Calculated properties

MgBe2N2 in P-3m1, (10-11) surface, 13.6 Å film | r2SCAN+D3(BJ)-ATM | electron affinity (EA) 0.92 eV
Ru2RhCo5 in P3m1 | PBEsol (remark: doubtful) | heat of formation 0.10 eV/atom
WIr₇ in Fm-3m, no. 225, neutral Ir monovacancy (next to 12 Ir), 32-atom host supercell, Ir-rich regime | PBEsol (remark: doubtful) | formation energy 2.12 eV
Ti₂InN MAX phase(10-10) surface, 5.3 Å thin film | LDA | average DOS within approximately ±0.2 eV of the Fermi level 0.922 states/eV per atom
Mg₆Ga₅N in R-3c, no. 167, neutral antisite Ga on the Mg sublattice, supercell of 24 atoms | r2SCAN+SOC | average DOS within approximately ±0.4 eV of the Fermi level 0.270 states/eV per atom
Al₂CS in I-42d, no. 122 | PBEsol (remark: without LO-TO splitting) | highest Γ-point phonon frequency 760 cm⁻¹
Au₂Al(110) surface in Fm-3m, no. 225, 17.0 Å thin film | PET-OMAD-S (machine-learned potential) | surface energy σ 0.93 J/m²
W2TiMoS8 in Pmm2, neutral S vacancy (next to 2 Ti and 1 W), 24-atom cell | r2SCAN+D3(BJ) | average outward movement of the atoms coordinating the defect site 0.198 Å | displacement d_max of the most displaced host atom 0.434 Å
In₂BAs₃ in P3m1, no. 156, Fe substituting for In (site 4 of 4), substituted fraction x = 1/16 | LDA (remark: doubtful: the moment doesn't fit the electron count, so bands are partly filled on this k-mesh) | net spin magnetic moment per cell 3.249 μ_B | largest on-site spin moment 2.431 μ_B
SnGe₄Si₉ in R3m, no. 160, neutral interstitial H, supercell of 42 atoms | GFN1-xTB (tight binding) | average DOS within approximately ±0.4 eV of the Fermi level 0.171 states/eV per atom
Zr₈N₂O in C2/m, no. 12, neutral Zr monovacancy (12-fold site), pure-element reservoirs, 33-atom supercell | PET-MAD-S 1.6 (machine-learned potential) | formation energy 2.63 eV
MnFeAl₂ in I-4m2, no. 119 | PBEsol+SOC | magnetic moment per atom 1.13 μB/atom [expt.: MnFeAl2 (alloy, Pm-3m): saturation moment per atom 0.44 μB (2 K, SQUID)]